Calculated properties

MACE-MPA-0 (machine-learned potential) run on HfWMo2N4 [P3m1] finished: bulk modulus = 341 GPa
MACE-MPA-0 (machine-learned potential) run on CaLiNiP2 [I-4m2] finished: bulk modulus = 81 GPa
SevenNet-l3i5 (machine-learned potential) run on CaNa2ZrS4 [No. 7] finished: bulk modulus = 50 GPa
PET-MAD-S 1.6+D3(BJ) (machine-learned potential) run on WMoSSe3 [No. 31] finished: bulk modulus = 43 GPa
MACE-MPA-0 (machine-learned potential) run on Ge3Sn3N8 [No. 174] finished: bulk modulus = 121 GPa
PBE run on lithium arsenide [No. 191] finished: bulk modulus = 26 GPa
PBE run on InAs [P63mc], on the lattice of InP finished: bulk modulus = 80 GPa [lab value: unstrained InAs (F-43m): bulk modulus = 58 GPa]
PBE run on Ag2Y [Fd-3m], on the lattice of Li2Y finished: bulk modulus = 51 GPa
PBE run on magnesium oxide [No. 225] finished: bulk modulus = 152 GPa [lab value: bulk modulus = 162.8 GPa (periclase, 298 K, adiabatic, Voigt-Reuss-Hill average)]
PET-OMAD-S (machine-learned potential) run on ScInN2 [R-3m] finished: bulk modulus = 178 GPa
SevenNet-0 (machine-learned potential) run on Ca2HfRuO6 [No. 12] finished: bulk modulus = 159 GPa
PET-OMat-S (machine-learned potential) run on TiMoN2 [No. 187] finished: bulk modulus = 292 GPa
SevenNet-l3i5 (machine-learned potential) run on Li2CuAl3O6 [No. 12] finished: bulk modulus = 88 GPa
PBE+D3(BJ) run on nickel ditelluride [No. 194] finished: bulk modulus = 49 GPa [lab value: NiTe2 (P-3m1): bulk modulus = 53.3 GPa (synchrotron powder XRD at room temperature)]
PET-OMat-S (machine-learned potential) run on TiTaRuPt [No. 47] finished: bulk modulus = 217 GPa
MACE-MPA-0+D3(BJ) (machine-learned potential) run on InGa3Se2S2 [No. 156] finished: bulk modulus = 36 GPa